r2SCAN run on monoclinic KBa₂P₅O₁₅ in Pc finished: Raman shift of the strongest line = 1156 cm⁻¹, percent of the area under the Raman spectrum due to the strongest band = 23, Raman efficiency (strongest line) = 41 ×10⁻⁹ per cm per sr, total Raman efficiency S_tot = 180 ×10⁻⁹ per cm per sr, average electronic dielectric constant = 2.50
r2SCAN run on orthorhombic magnesium zinc fluoride (MgZnF₄) in Pnc2 finished: Raman shift of the strongest line = 266 cm⁻¹, percent of the area under the Raman spectrum due to the strongest band = 20, Raman efficiency (strongest line) = 1.7 ×10⁻⁹ per cm per sr, total Raman efficiency S_tot = 8.5 ×10⁻⁹ per cm per sr, average electronic dielectric constant = 2.19
r²SCAN+rVV10 and r²SCAN run on monoclinic ZnInGaTe₂Se₂ in C2 finished: Raman shift of the strongest line = 101 cm⁻¹, percent of the area under the Raman spectrum due to the strongest band = 30, Raman efficiency (strongest line) = 4300 ×10⁻⁹ per cm per sr, total Raman efficiency S_tot = 15000 ×10⁻⁹ per cm per sr, average electronic dielectric constant = 7.80
r2SCAN run on orthorhombic NaGe₂N₃ in Cmc2₁ finished: Raman shift of the strongest line = 269 cm⁻¹, percent of the area under the Raman spectrum due to the strongest band = 32, Raman efficiency (strongest line) = 130 ×10⁻⁹ per cm per sr, total Raman efficiency S_tot = 390 ×10⁻⁹ per cm per sr, average electronic dielectric constant = 4.67
r2SCAN run on BeCdSi2As4 in I-4 finished: Raman shift of the strongest line = 189 cm⁻¹, percent of the area under the Raman spectrum due to the strongest band = 27, Raman efficiency (strongest line) = 2700 ×10⁻⁹ per cm per sr, total Raman efficiency S_tot = 10000 ×10⁻⁹ per cm per sr, average electronic dielectric constant = 10.69
r2SCAN run on trigonal magnesium zinc sulfide (MgZn₄S₅) in P3m1 finished: Raman shift of the strongest line = 76 cm⁻¹, percent of the area under the Raman spectrum due to the strongest band = 29, Raman efficiency (strongest line) = 20 ×10⁻⁹ per cm per sr, total Raman efficiency S_tot = 71 ×10⁻⁹ per cm per sr, average electronic dielectric constant = 5.03
r²SCAN+rVV10 and r²SCAN run on orthorhombic magnesium cadmium selenide (MgCdSe₂) in Pmc2₁ finished: Raman shift of the strongest line = 80 cm⁻¹, percent of the area under the Raman spectrum due to the strongest band = 29, Raman efficiency (strongest line) = 99 ×10⁻⁹ per cm per sr, total Raman efficiency S_tot = 340 ×10⁻⁹ per cm per sr, average electronic dielectric constant = 5.12
r²SCAN+rVV10 and r²SCAN run on Sn4TeS3 in Pm finished: Raman shift of the strongest line = 128 cm⁻¹, percent of the area under the Raman spectrum due to the strongest band = 29, Raman efficiency (strongest line) = 91000 ×10⁻⁹ per cm per sr, total Raman efficiency S_tot = 320000 ×10⁻⁹ per cm per sr, average electronic dielectric constant = 15.24
r2SCAN run on orthorhombic AgGaS₂ finished: Raman shift of the strongest line = 284 cm⁻¹, percent of the area under the Raman spectrum due to the strongest band = 58, Raman efficiency (strongest line) = 1900 ×10⁻⁹ per cm per sr, total Raman efficiency S_tot = 3300 ×10⁻⁹ per cm per sr, average electronic dielectric constant = 6.13 [observed: AgGaS2 (I-42d): electronic permittivity = 5.7 (optical reflectivity)]
r2SCAN run on monoclinic BaSO₃ in Pm finished: Raman shift of the strongest line = 961 cm⁻¹, percent of the area under the Raman spectrum due to the strongest band = 24, Raman efficiency (strongest line) = 47 ×10⁻⁹ per cm per sr, total Raman efficiency S_tot = 200 ×10⁻⁹ per cm per sr, average electronic dielectric constant = 2.94
r²SCAN+rVV10 and r²SCAN run on rhombohedral magnesium cadmium selenide (MgCd₄Se₅) in R3m finished: Raman shift of the strongest line = 68 cm⁻¹, percent of the area under the Raman spectrum due to the strongest band = 24, Raman efficiency (strongest line) = 54 ×10⁻⁹ per cm per sr, total Raman efficiency S_tot = 230 ×10⁻⁹ per cm per sr, average electronic dielectric constant = 5.95
r2SCAN run on C15 Laves phase BaPd₂ finished: Raman shift of the strongest line = 108 cm⁻¹